Computed values

compound	space group	case	method	result	experiment
D022 VPd3	I4/mmm	-	DFT-PBEsol	V/N 14.0 Å3/atom	volume = 14.34 Å³/atom (diffraction)
CdZnTe2	Pmm2	+1% biaxial strain in the (001) plane	DFT-PBE	unit cell dimension a 4.557 Å; b lattice parameter 4.557 Å; c-axis lattice parameter 19.09 Å; theoretical density 5.442 g/cm^3; average nearest-neighbor distance 2.755 Å; shortest Te–neighbor distance in the first coordination shell 2.707 Å	-